## KBiNb<sub>2</sub>O<sub>6</sub> in P4/mmm, P = 2.5 GPa
SCAN results
density of states within about 0.2 eV of the Fermi level: 0.419 states/eV per atom

## Ba<sub>2</sub>CrOF<sub>6</sub> in Cc
r²SCAN results
largest spin moment on one atom: 2.230 μB

## MnTe (manganese telluride) in R-3m
BLYP results
highest zone-centre vibration of the computed cell: 147.7 cm⁻¹
largest spin moment on one atom: 4.251 μB
experiment: MnTe (P63/mmc): ordered moment 4.35 μB (single crystal, for Mn, single-crystal neutron diffraction at 90 K)

## high quartz (silica), under +2.4% shear between [0001] and [11-20]
PBEsol results
mean distance to the nearest neighbour: 1.618 Å
shortest distance from Si to its first shell of neighbours: 1.616 Å
longest distance from Si to its first shell of neighbours: 1.621 Å

## Mn<sub>3</sub>Co<sub>6</sub>Ga<sub>2</sub>Si in I4/mmm, biaxial ε<sub>∥</sub> = +0.5%, (001) plane
PBEsol results
density of states within about 0.4 eV of the Fermi level: 0.497 states/eV per atom
spin polarisation near the Fermi level: 67.24 %
largest spin moment on one atom: 2.804 μB
energy relative to the unstrained cell: 0.471 meV/atom
mean in-plane stress, positive in tension: 1.268 GPa

## ordered Hf<sub>0.5</sub>Zr<sub>0.5</sub>Cl<sub>4</sub> in P2, biaxial ε<sub>∥</sub> = -1.5%, (001) plane
PBE+D3(BJ) results
longest distance from Cl to its first shell of neighbours: 2.675 Å
strain normal to the (001) plane: 0.607 %

## WMoN2 in P3m1, -2% biaxial strain in the (0001) plane
RPBE results
density of states within about 0.2 eV of the Fermi level: 0.350 states/eV per atom

## GeS<sub>2</sub> (germanium disulfide), ultrathin sheet, uniaxial strain of +1.5% in the sheet plane, transverse to the shortest primitive vector
PBEsol results
electron affinity: 4.31 eV

## cubic CsGeI3 in Pm-3m
r²SCAN results
density: 4.596 g/cm³
mean distance to the nearest neighbour: 3.227 Å
lattice constant a: 5.961 Å
mean distance from the Ge site to its 6 nearest neighbours: 2.981 Å
experiment: a = 6.05 Å (cubic perovskite, 573 K)

## Cd2SeTe in R3m, -1.2% biaxial strain in the (0001) plane
PBE results
energy relative to the unstrained cell: 2.095 meV/atom
mean in-plane stress, positive in tension: -0.861 GPa

## ordered W<sub>0.5</sub>Mo<sub>0.5</sub>O<sub>3</sub> in Amm2
HSE06 results
calculated band gap: 2.67 eV

## TaRhCo<sub>2</sub> in P4/mmm
PBEsol results
elastic Debye temperature: 485.5 K

## SrSi<sub>2</sub> (strontium disilicide) in R-3m
MACE-MPA-0 (machine-learned potential) results
lowest optical phonon at the zone centre (negative if imaginary): 91.86 cm⁻¹

## Pb<sub>2</sub>OF<sub>5</sub> in C2/m
PBE results
calculated band gap: 0.99 eV

## HfTaTi2Si4 in Pmm2
TPSS results
remark: doubtful: it includes the strain energy of another functional's geometry
formation energy: -0.47 eV per atom

## Pb<sub>2</sub>ZrHfO<sub>6</sub> in R3m
r²SCAN results
lattice constant a: 5.867 Å
lattice constant c: 14.57 Å
density: 8.944 g/cm³
mean distance to the nearest neighbour: 2.112 Å

## orthorhombic iron disulfide, -0.8% uniaxial deformation along [001]
PBE results
volume: 13.5 Å³ per atom
experiment: unstrained FeS2 (Pnnm): volume 13.61 Å³/atom (diffraction)

## MgCdSSe in Pmm2
PW91 results
calculated band gap: 1.54 eV

## BaSrZr<sub>2</sub>O<sub>6</sub> in I-42m
SCAN results
remark: doubtful
hole mass (harmonic mean over directions): 2.324 m_e

## TiW<sub>2</sub> in Cmmm, biaxial ε<sub>∥</sub> = -0.75%, (001) plane
EAM (force field) results
energy relative to the unstrained cell: 2.539 meV/atom
mean in-plane stress, positive in tension: -3.355 GPa

## In<sub>3</sub>Te<sub>2</sub>S in P-3m1
r²SCAN results
volume: 27.6 Å³ per atom

## Ge4SSe2Te in Pm, +1% uniaxial strain along [010]
HSE06@PBE results
calculated band gap: 0.85 eV

## In3GaO6 in R3
PBE results
remark: without LO-TO splitting
highest zone-center phonon frequency: 584 cm⁻¹

## FeCo2Ni4Au in Pmm2, +1% biaxial strain in the (100) plane
PBE results
net magnetic moment: 1.07 μB per atom